Simulation summary

Q: What does PET-OMAD-S (machine-learned potential) give for wolframite-type MgWO4 [P2/c] (remark: without LO-TO splitting)?
A: The ω_max(Γ) is 896 cm-1.
Measurements on it find a highest zone-centre phonon of 916.8 cm⁻¹ (wolframite, single crystal, Raman scattering).

Q: What does r²SCAN give for AgLa2Y [I-4m2]?
A: The calculated band gap Eg is 0.00 eV.